Simulation summary

Compound, Space group, Case, Method, Remark, Result, lab value
rutile GeO2, P42/mnm, -, PET-OMAD-S (machine-learned potential), -, atomic volume 9.4 Å³/atom, volume = 9.23 Å³/atom (diffraction)
monoclinic I1 Li1 O1 Pb1, C2/m, -, DFT-PBE, -, shortest nearest-neighbor distance 1.846 Å, -
rhombohedral Ge1 Sb2 Se2 Te2, R3m, "freestanding sheet, 2-layer", HSEsol, doubtful: the gap is so narrow that the bands may be crossed or inverted, calculated bandgap energy 0.08 eV, -
trigonal Mo1 S2 Se2 W1, P3m1, -, HSE06@PBE, -, calculated widest gap in the density of states around E_F 1.150 eV; calculated energy separation between the highest filled and lowest empty states 1.150 eV, "Mo1 S2 Se2 W1 (alloy, P63/mmc): optical gap = 1.74 eV (nanostructure, UV-Vis absorbance)"
(110) B2 CsI surface, -, film thickness 19.1 Å, PET-OMAD-S (machine-learned potential), -, surface energy per unit area 0.11 J/m^2, -
rhombohedral As1 Bi1 Li2 O6, R3, -, DFT-PBE, -, B_0 61 GPa, -
rhombohedral Ga1 O3 Sc1, R3c, -, DFT-PBEsol, -, mass per unit volume 5.087 g/cm3; mean nearest-neighbour distance 1.960 Å; unit-cell edge length a 5.172 Å; cell parameter along the c axis 13.76 Å; mean bond length at the Ga site for 6-fold coordination 2.022 Å, -
(010) orthorhombic As1 Ga3 Sb2 surface, Imm2, film thickness 12.9 Å, PBE+D3(BJ), -, valence band maximum below the vacuum level 4.55 eV, -
phenacite-type Ge3N4, -, -, DFT-PBEsol, doubtful, formation energy from the elements -0.16 eV/atom, Ge3N4 (phase not stated): formation enthalpy = -68.2 kJ/mol (298 K)
Ni3Sn, P63/mmc, -, DFT-PBE, -, unit-cell edge length a 5.312 Å; cell parameter along the c axis 4.258 Å; mass per unit volume 9.407 g/cm3; mean nearest-neighbour distance 2.571 Å; shortest nearest-neighbor distance 2.542 Å, "a = 5.3 Å (LT, Mg3Cd type, XRD)"
(11-20) NiAs-type PtBi surface, P63/mmc, film thickness 6.5 Å, DFT (LDA), -, calculated bandgap energy 0.00 eV, "bulk PtBi (B8_1, P63/mmc): band gap = 0 eV (a metal, no gap)"
PtNiSi2, Pmn21, -, vdW-DF2, -, density of states within about 0.4 eV of the Fermi energy 0.269 states/eV per atom, -
VOBr, -, "Cl substituting for O in a sheet, 25% Cl", rev-vdW-DF2, -, density of states within about 0.4 eV of the Fermi energy 0.633 states/eV per atom; spin polarisation in the vicinity of the Fermi level 84.54 %; total spin moment per cell 9.013 μ_B; maximum local spin moment 2.157 μ_B, -
(001) B1 RbBr surface, -, film thickness 10.2 Å, hybrid DFT (HSE06), -, valence band maximum below the vacuum level 6.59 eV, -
rhombohedral Mg1 Sb2 Zr1, R-3m, -, DFT-PBEsol, -, unit-cell edge length a 4.034 Å; cell parameter along the c axis 21.28 Å, -
(101) L10 NiFe surface, -, film thickness 10.1 Å, DFT-PBEsol, -, density of states within about 0.2 eV of the Fermi energy 0.887 states/eV per atom; spin polarisation in the vicinity of the Fermi level -55.14 %; maximum local spin moment 2.733 μ_B, -
(010) monoclinic Ge1 N4 Si2 surface, P21/m, film thickness 4.5 Å, HSE06@PBE, -, calculated bandgap energy 1.91 eV, -
(110) tetragonal Fe1 Mn1 Ni2 surface, P4/mmm, film thickness 7.4 Å, WC, -, density of states within about 0.2 eV of the Fermi energy 0.909 states/eV per atom; spin polarisation in the vicinity of the Fermi level -45.80 %; maximum local spin moment 3.851 μ_B, -
CsCl-type CaTl, Pm-3m, "neutral H interstitial, 32-atom cell, Tl-rich", MACE-MPA-0 (machine-learned potential), -, E_f 0.29 eV, -
trigonal Cd1 O2 Zn1, P3m1, "Vac_{Zn}^{0} (site 3 of 3), 36 atoms/cell", DFT (LDA), "doubtful: the moment doesn't fit the electron count, so bands are partly filled on this k-mesh", total spin moment per cell 1.746 μ_B; maximum local spin moment 0.291 μ_B, -
orthorhombic Cd1 Cl1 Cs2 F3, Immm, -, PBE+D3(BJ), -, conduction-band effective mass 0.51 m_e, -
(110) bcc Sr surface, -, film thickness 6.6 Å, SevenNet-l3i5 (machine-learned potential), -, surface energy per unit area 0.13 J/m^2, -
wurtzite MgTe, -, -, PBE0@PBE, -, calculated bandgap energy 3.93 eV, "band gap = 3.49 eV (β, wurtzite, direct)"
C15 YIr2, -, "Sc_{Y}, 1 of 8 replaced", DFT-PBEsol, -, substitution energy E_sub 0.24 eV, -
1T-SnSe2, P-3m1, "freestanding sheet, 4-layer", PBEsol+D3(BJ)+SOC, -, calculated bandgap energy 0.50 eV, bulk SnSe2 (P-3m1): band gap = 1.0 eV
orthorhombic Ag2 As2 Br1 P1, Pmn21, -, PET-OMat-S (machine-learned potential), -, softest optical mode frequency at q = 0 (negative if unstable) 24.50 cm^-1, -
cubic Ir2 Mg1 O4, Fd-3m, "Mg_{Ir}^{0}, 28 atoms/cell", DFT-PBEsol, doubtful, total spin moment per cell 0.205 μ_B; maximum local spin moment 0.045 μ_B, -
orthorhombic Cl4 Cr3 In1 O4, Fmm2, "freestanding sheet, 2-layer", rev-vdW-DF2, -, directional harmonic mean hole mass ⟨1/m_h*⟩⁻¹ 0.836 m_e; maximum local spin moment 2.850 μ_B, -
hexagonal Ga2 Pt1 Zr6, P-62m, "Pt_{Ga}^{0}, 27 atoms/cell", DFT-PBE, -, density of states within about 0.4 eV of the Fermi energy 1.105 states/eV per atom, -
monoclinic Ge1 Hf1 N8 Si4, Pm, -, LAK, doubtful: it includes the strain energy of another functional's geometry, formation energy from the elements -1.05 eV/atom, -
triclinic Ge3 Si5, P1, "In_{Si} (site 5 of 5), 1 of 20 replaced", optB86b-vdW, -, calculated energy separation between the highest filled and lowest empty states 0.000 eV, -
HfWN2, P-6m2, -, PET-OMAD-S (machine-learned potential), -, Voigt–Reuss–Hill shear modulus 187.4 GPa; VRH Young's modulus 462.9 GPa; elastic stiffness coefficient c11 559.3 GPa; elastic stiffness coefficient c12 133.9 GPa; elastic stiffness coefficient c13 164.8 GPa; elastic stiffness coefficient c33 579.6 GPa, -